Calculated properties

DFT-r2SCAN run on Mg4Pt2Ag [R-3m] finished: bulk modulus = 88 GPa
r²SCAN+rVV10 run on AgBiP2S6 [P-1] finished: net moment = 0.00 μB/atom
DFT-HSE06 run on orthorhombic BiSbSe3 finished: computed least direct gap = 1.41 eV
r²SCAN+DMFT at 600 K with a fixed double counting, paramagnetic run on hexagonal Mn5Si3, double counting: fixed, kelvin: 600 finished: paramagnet's gap by DMFT = 0.0 eV; vs experimental value: Mn5Si3 (P63/mcm): band gap = 0 eV (metallic, no gap)
DFT-r2SCAN run on LiMgAs [F-43m], (211) surface (remark: perhaps lowered by a distortion) finished: surface energy = 0.08 J/m2
DFT-r2SCAN run on MnIrO4 [Cmmm] finished: density = 8.56 g/cm³, energy above competing phases = 35 meV/atom, cohesive energy = 5.06 eV/atom, states at Fermi level = 0.26 per eV per atom
DFT-HSE06 run on zinc-blende InP [F-43m] finished: computed least direct gap = 1.42 eV, computed band gap with spin-orbit coupling = 1.39 eV; vs experimental value: band gap = 1.42 eV, band gap = 1.35 eV (sphalerite, at Γ)
r²SCAN+rVV10 run on PbI2Cl2 (310) [C2/c] (remark: perhaps lowered by a distortion) finished: surface energy = 0.14 J/m2
DFT-r2SCAN run on orthorhombic CaHfO3 [Pnma] finished: volume = 12.7 Å³/atom
r²SCANh run on ZrPdSn [P6_3/mmc] finished: density = 9.12 g/cm³, energy above competing phases = 184 meV/atom; vs experimental value: ZrPdSn (AgAsMg type, F-43m): density = 8.32 g/cm³ (powder, X-ray density)
r²SCAN+rVV10 run on As4Se4 (arsenic monoselenide) [P2_1/c], (11-2)-oriented surface finished: surface energy = 0.20 J/m2
DFT-r2SCAN run on HfAl2 [I41/amd] finished: volume = 17.4 Å³/atom
DFT-r2SCAN run on K2NaAlO3 (010) [Cmme] finished: surface energy = 0.78 J/m2
DFT-PBEsol run on Y12Ni6Pb [Im-3], (111) surface, no spin finished: work function = 3.30 eV
DFT-HSE06 run on rhombohedral germanium(II) telluride finished: computed band gap = 0.72 eV; vs experimental value: band gap = 0.6 eV (distorted rock salt)
DFT-r2SCAN run on TmNiSn (210) [Pnma], spin polarization neglected finished: surface energy = 1.34 J/m2
DFT-r2SCAN run on NaHgPO4 [Cmcm] finished: net moment = 0.00 μB/atom
DFT-r2SCAN run on cubic Laves phase LaAl2 [Fd-3m] finished: density = 4.77 g/cm³, energy above competing phases = -63 meV/atom, states at Fermi level = 0.62 per eV per atom; vs experimental value: density = 4.74 g/cm³ (X-ray density)
DFT-r2SCAN run on ZrFe6Ga6 [Immm] finished: volume = 13.9 Å³/atom
DFT-r2SCAN run on FeGaAl [I4mm] finished: density = 6.54 g/cm³, energy above competing phases = 69 meV/atom, cohesive energy = 3.82 eV/atom, states at Fermi level = 0.03 per eV per atom
DFT-HSE06 run on CoGa2O4 [Fd-3m] finished: computed band gap = 3.58 eV; vs experimental value: optical gap = 3.55 eV (spinel, single crystal, pseudo-direct, optical absorption)
r²SCAN+U run on Li3Fe(BO3)2 [P2_1/c] finished: computed band gap = 2.82 eV
HSE06 with spin-orbit coupling run on CaY2O4 [Pnma] finished: computed band gap = 5.31 eV
DFT-r2SCAN run on LaCu2ZnGa [P4/nmm], no spin finished: density = 7.32 g/cm³, cohesive energy = 3.57 eV/atom, states at Fermi level = 0.61 per eV per atom
DFT-r2SCAN run on BaPt2As2 [P4/nmm], (101) surface finished: surface energy = 0.60 J/m2
DFT-r2SCAN run on Ti3CO [C2/c], (100) surface finished: work function = 4.48 eV
DFT-HSE06 run on Mn3Ga2O8 [C2/m] finished: computed least direct gap = 3.07 eV, computed band gap with spin-orbit coupling = 2.99 eV
DFT-HSE06 run on AgCuCdSiTe4 [I-4] finished: computed least direct gap = 1.17 eV
DFT-r2SCAN run on Mo2C (molybdenum hemicarbide) [P-31m] finished: volume = 12.4 Å³/atom
DFT-r2SCAN run on Na3BO3 [P21/c] finished: net moment = 0.00 μB/atom
r²SCAN+rVV10 run on V3W3Si2 [R32] finished: volume = 13.7 Å³/atom
DFT-r2SCAN run on Co2Ni6Cu3 [R-3m] finished: volume = 10.8 Å³/atom